| Crystal | Space group | System | Method | Theoretical smallest direct gap [eV] | measured |
|---|---|---|---|---|---|
| As1 Ca1 S1 Y1 | R3m, #160 | with the lattice vectors of CaYPS | HSE06 | 1.689 | - |
| sodium lithium beryllium arsenide (NaLiBe$_2$As$_2$) | P-3m1, #164 | with the lattice vectors of NaLiBe$_2$P$_2$ | HSE12s | 2.546 | - |
| BaSe$_3$ (barium triselenide) | P-42$_1$m, #113 | - | HSE06 | 1.967 | smallest direct gap 1.7 eV (powder, optical absorption edge) |
| gallium aluminum phosphide (GaAl$_5$P$_6$) | P-4m2, #115 | - | evGW@r2SCAN | 2.502 | - |